Simulation summary

monoclinic Sc₅Bi₂Sb₂Te (C2/m)
functional: DFT (r2SCAN)
calculated band gap Eg: 0.00 eV

tetragonal yttrium disilicide, As_Si, substituted fraction x = 1/20
functional: hybrid DFT (HSE06)
substitution energy E_sub: -0.04 eV

tetragonal Cu₃SbTe₄ (I4̄2m), Ag_Cu (site 2 of 2), substituted fraction x = 1/12
functional: hybrid DFT (HSE06)
remark: doubtful: it includes the strain energy of another functional's geometry
substitution energy E_sub: 0.28 eV

monoclinic Ag₂CdGeSTe₃ (Cm)
functional: hybrid DFT (HSE06)
calculated band gap Eg: 0.70 eV

Ta5MoMn2Ga4C4 (P3m1), middle pair
functional: hybrid DFT (HSE06)
remark: doubtful: it includes the strain energy of another functional's geometry
pair association energy (negative favors association): 0.169 eV

monoclinic YAgAl₂ (C2/m), V_Y× (16-fold site), calculated in a cell of 36 atoms
functional: DFT (r2SCAN)
mean outward displacement of first-shell atoms from the defect site: -0.013 Å
maximum change in position of a host atom: 0.150 Å

monoclinic Na₂Cu₂ZrS₄ (C2/m), (0 0 1) surface plane, 13.0 Å thick film
functional: vdW-DF-cx
electron affinity (EA): 2.75 eV

orthorhombic Ba₂CdAsP (Ima2)
functional: PET-OMat-S (machine-learned potential)
transverse sound velocity vt of the polycrystalline aggregate: 1.714 km/s
θD from the mean sound velocity: 179.1 K

monoclinic Hf₃ZrO₈ (Pm), N_O (site 2 of 8), substituted fraction x = 1/16
functional: DFT (r2SCAN)
unit cell dimension a: 5.587 Å
unit-cell parameter b: 3.301 Å
c lattice constant: 6.514 Å
average distance from the dopant site to its 3 nearest neighbors: 2.325 Å
volume change per atom: 0.541 %

monoclinic Pd₅Pt₃Te₁₂ (Pm)
functional: PET-OMat-S (machine-learned potential)
transverse sound velocity vt of the polycrystalline aggregate: 1.502 km/s
θD from the mean sound velocity: 172.0 K

Y2Cu2O5 (C2/m), (010) surface, 7.8 Å film
functional: DFT-PBEsol
surface energy σ: 1.18 J m⁻²

tetragonal Pd₉Sn₂Bi (P4/mmm), Cd_Sn, x_Cd = 12.5%
functional: AM05
electronic density of states near the Fermi level (within about 0.4 eV): 0.329 states/eV per atom

tetragonal Ca₅Mg (P4/mmm)
functional: HSE12s
electronic density of states near the Fermi level (within about 0.4 eV): 0.860 states/eV per atom

cubic Ti₃NbN₄ (Pm3̄m), Ta_Nb, substituted fraction x = 1/4
functional: r2SCAN+D3(BJ)
electronic density of states near the Fermi level (within about 0.4 eV): 0.429 states/eV per atom

rhombohedral MgY₄Zn₂Al (R3̄m), (101̄0) surface plane, 5.9 Å thick film
functional: DFT-PBEsol
work function: 3.32 eV

trigonal Sr₂OsO₆ (P3̄), Na_Sr, substituted fraction x = 1/6
functional: PBEsol0
calculated E_LUMO − E_HOMO: 0.575 eV
total magnetic moment per cell: 1 Bohr magnetons
maximum local spin moment: 0.245 Bohr magnetons

rhombohedral CuAlF₆ (R3̄), V_Cu×, calculated in a cell of 32 atoms
functional: r2SCAN+D3(BJ)
total magnetic moment per cell: 9 Bohr magnetons
maximum local spin moment: 1.198 Bohr magnetons

GdTi7C8 (Fmmm), close pair
functional: DFT-PBEsol
minimum Gd–Gd separation: 3.108 Å

cubic Sn₆SiO₈ (F4̄3m), Se_Sn, x_Se = 16.7%
functional: DD-r2SCANH
remark: doubtful: the cell's symmetry or starting geometry may have kept it from a lower structure
calculated widest DOS gap near the Fermi level EF: 2.213 eV
calculated E_LUMO − E_HOMO: 2.213 eV

trigonal CoNi₃Cu₂ (P3m1), (112̄0) surface plane, 7.4 Å thick film
functional: BEEF-vdW
electronic density of states near the Fermi level (within about 0.2 eV): 1.051 states/eV per atom
spin polarisation of the electronic states near the Fermi level: -64.94 %
maximum local spin moment: 1.906 Bohr magnetons

IrCo2Pt (P4/nmm), (100) surface, 7.4 Å film
functional: hybrid DFT (HSE06)
remark: doubtful: the result may owe much to the strain of another method's geometry
maximum local spin moment: 2.452 Bohr magnetons

orthorhombic Ni₈Ge₃Si (Imm2), V_Ni× (site 2 of 5), 36-atom cell, μi = μi(pure element)
functional: optB86b-vdW
remark: doubtful: it includes the strain energy of another functional's geometry
formation energy: 0.24 eV

skutterudite iridium triarsenide, Ru_Ir, substituted fraction x = 1/8
functional: DFT-PBEsol
substitution energy E_sub: 0.75 eV

rhombohedral Co₃CuS₈ (R3̄), Ir_Co, substituted fraction x = 1/6
functional: HISS
total magnetic moment per cell: 4 Bohr magnetons
maximum local spin moment: 1.024 Bohr magnetons

zinc-blende InP (F-43m)
functional: DFT-PBEsol
volume per atom: 25.4 Å³/atom
experiment: volume = 25.03 Å³/atom (diffraction)

PtAuSn4 (P4/mmm), (101) surface, 3.8 Å film
functional: DFT (r2SCAN)
work function: 4.36 eV

orthorhombic In₅PAs₃Sb (Imm2), (0 1 0) surface plane, 8.7 Å thick film
functional: hybrid DFT (HSE06)
calculated band gap Eg: 1.26 eV

rhombohedral Ga₄Al₂N₃As₃ (R3)
functional: hybrid DFT (HSE06)
calculated band gap Eg: 0.00 eV

tetragonal YZr₂N₃ (I4/mmm), O_N (next to 1 Y and 5 Zr), substituted fraction x = 1/15
functional: r2SCAN+rVV10
electronic density of states near the Fermi level (within about 0.4 eV): 0.255 states/eV per atom

Pb3Zr2TiO9 (P3m1), neutral Pb vacancy (site 1 of 3), 30-atom cell
functional: DFT-PBEsol
remark: doubtful: the moment doesn't fit the electron count, so bands are partly filled on this k-mesh
total magnetic moment per cell: 1.496 Bohr magnetons
maximum local spin moment: 0.166 Bohr magnetons

orthorhombic Nb₃Ru (Cmcm), (0 0 1) surface plane, 9.0 Å thick film
functional: DFT (r2SCAN)
surface energy σ: 2.54 J m⁻²

monoclinic Nb₅W₂Mo₅ (C2/m), vanadium atom occupying a niobium lattice site (next to 6 Mo, 6 Nb and 2 W), substituted fraction x = 1/15
functional: rev-vdW-DF2
remark: doubtful: it includes the strain energy of another functional's geometry
substitution energy E_sub: 0.11 eV